In experiments on Ga1.5Al0.5O3 (alloy, monoclinic beta, C2/m), the band gap is 5.15 eV (film, XPS energy loss onset). HSE06@PBE predicts that ordered Ga1.5Al0.5O3 (space group Cm, #8) (+4.5% shear strain between [100] and [010]) has a theoretical direct gap Eg,dir of 4.169 eV. GW (G0W0@PBE) predicts that lithium hexafluoroarsenate (space group R-3, #148) (-3% uniaxial strain along [11-20]) has a theoretical direct gap Eg,dir of 9.989 eV. Experiment gives unstrained ZnGeAs2 (I-42d) a band gap of 1.15 eV. PBE+D3(BJ) predicts that chalcopyrite ZnGeAs2 (space group I-42d) (-2% uniaxial strain along [001]) has a theoretical direct gap Eg,dir of 0.147 eV. HSE06@PBE predicts that BiSbSeTe2 (space group Pm, #6) (+1.5% shear strain between [010] and [100]) (remark: doubtful: the gap is so narrow that the bands may be crossed or inverted) has a theoretical direct gap Eg,dir of 0.146 eV.